First-principles data

tungsten trisulfide [Pm-3m], +0.5% [111] uniaxial strain; DFT-LDA; theoretical E_g: 0.00 eV
Zr3PtS8 [P-3m1]; r2SCAN+D3(BJ); theoretical E_g: 0.84 eV
Ni3AuSn2Sb [Cm]; GGA-PBEsol; theoretical E_g: 0.00 eV
phenanthrene (C14H10), 2 GPa; N12-SX; theoretical E_g: 3.44 eV
Fe2OsB3 [R32]; DFT-LDA; theoretical E_g: 0.00 eV
CsIF2 [R-3m]; DD-r2SCANH; theoretical E_g: 6.22 eV
NbMnAs [P-62m]; DFT-LDA (remark: not the ground state; doubtful: it relaxed to a cell whose proportions differ from the given one's by over 8%); theoretical E_g: 0.00 eV
RbCrSnSe4 [P1]; HSE06 hybrid DFT; theoretical E_g: 0.70 eV
NbAu4 [I4/mmm]; AM05; theoretical E_g: 0.00 eV
BaIrCu2 [R-3m], on the lattice of BaNiCu2; HISS; theoretical E_g: 0.00 eV
La2Pt5Si2 [P4/mmm]; optB86b-vdW+U; theoretical E_g: 0.00 eV
GeSiC [I-4m2], +3% (001) biaxial strain; OFR2; theoretical E_g: 0.00 eV
C10H4Cl4N2O2 [C2/c], 6 GPa; r2SCAN meta-GGA; theoretical E_g: 2.45 eV
Cu2CdHfSe2Te2 [Fmm2]; mTASK; theoretical E_g: 1.25 eV
1T-TiSeS; HSE06 hybrid DFT (remark: doubtful); theoretical E_g: 0.26 eV
CdZn3O4 [Cm]; HSE06@PBE; theoretical E_g: 1.95 eV; vs measured: CdZn3O4 (alloy, P63mc): band gap 2.46 eV (film, near-band-edge luminescence)
La2Al2Pb3Ge [P3m1]; GGA-PBEsol; theoretical E_g: 0.00 eV
SrAu2B2 [Fddd]; HSE06 hybrid DFT; theoretical E_g: 0.00 eV
ZnIn4As4S [R3m], fixed ZnGa4As4S cell; HSE06 hybrid DFT; theoretical E_g: 1.05 eV
alpha-gallium(III) oxide, under +2.25% shear between [0001] and [11-20]; rSCAN; theoretical E_g: 3.48 eV; vs measured: unstrained Ga2O3 (α, corundum, R-3c): band gap 5.1 eV
SrZrN2 [R-3m]; M08-HX; theoretical E_g: 3.38 eV
ScAgSe2 [R-3m]; PBE0; theoretical E_g: 2.59 eV
Na3InCl6 [R3], at 2 GPa; DD-r2SCANH; theoretical E_g: 7.34 eV
C8H12P4 [P-1]; HSE06+D3; theoretical E_g: 3.25 eV